Computed values

| Compound | Symmetry | Case | Theory | Volume [Å³ per atom] | experiment |
|---|---|---|---|---|---|
| Zn4MgTe4S | I-4 | - | hybrid DFT (HSE06) | 27.8 | - |
| Ca5OSe4 | I-4m2 | - | DFT-PBEsol | 28.9 | - |
| Ba2Br5 | Ibam | -2.25% biaxial strain in the (001) plane | optPBE-vdW | 32.5 | - |
| GaAlB2N4 | R3m | +2% biaxial strain in the (0001) plane | mBEEF | 8.6 | - |
| TiTe2 (titanium ditelluride) | P63mc | +1.5% biaxial strain in the (0001) plane | rVV10 | 28.9 | unstrained TiTe2 (P-3m1): volume = 26.76 Å³/atom (diffraction) |
| PbI2 (lead(II) iodide) | Pnma | - | DFT (LDA) | 35.1 | PbI2 (R-3m): volume = 41.84 Å³/atom (diffraction) |
| AlIn4As3Sb2 | R3m | -0.75% biaxial strain in the (0001) plane | hybrid DFT (HSE06) | 29.6 | - |
| intermetallic NiPdIn2 | P4/mmm | - | DFT (r2SCAN) | 16.4 | - |
| intermetallic Ti4Al3Ag | I4/mmm | - | PET-OMAD-S (machine-learned potential) | 15.9 | - |
| TaN (tantalum mononitride) | Pm-3m | - | AM05 | 12.4 | TaN (P6/mmm): volume = 11.31 Å³/atom (diffraction) |
| Hg5MgS5Se | Cm | - | DFT (LDA) | 24.9 | - |
| In2GaAs3 (indium gallium arsenide) | Imm2 | - | DFT (r2SCAN) | 26.5 | - |
| Pb2CGe | Fmm2 | - | DFT-PBEsol | 26.9 | - |
| SiGe | Pmma | +1.5% biaxial strain in the (010) plane | PET-OMat-S (machine-learned potential) | 22.5 | - |
| PbF4 (lead tetrafluoride) | I4/mmm | - | PET-OMat-S+D3(BJ) (machine-learned potential) | 15.4 | volume = 14.48 Å³/atom (diffraction) |
| Ga3AlRb4Si2Ge2 | Imm2 | +0.8% uniaxial strain along [001] | DFT (r2SCAN) | 30.0 | - |
| Ge4S2SeTe | I-4m2 | at 1.5 GPa | SevenNet-0 (machine-learned potential) | 22.4 | - |
| SnCa2Se2S | Imm2 | +2.25% biaxial strain in the (001) plane | DFT (r2SCAN) | 26.6 | - |
| intermetallic CrCo2 | Immm | - | DFT-PBEsol | 10.3 | - |
| CsK2Sb (potassium cesium antimonide) | Fm-3m | - | BEEF-vdW | 43.6 | - |
| Cr3Si-type PtTi3 | - | -1% biaxial strain in the (111) plane | PET-OMAD-S (machine-learned potential) | 15.2 | unstrained PtTi3 (Pm-3n): volume = 15.91 Å³/atom (diffraction) |
| intermetallic Sr2CaAg | P4mm | - | SevenNet-0 (machine-learned potential) | 39.1 | - |
| Ba2ZrTaO6 | Fm-3m | - | hybrid DFT (HSE06) | 14.2 | - |
| MgCN2 (magnesium cyanamide) | R-3m | +1% uniaxial strain along [0001] | DFT (LDA) | 10.4 | - |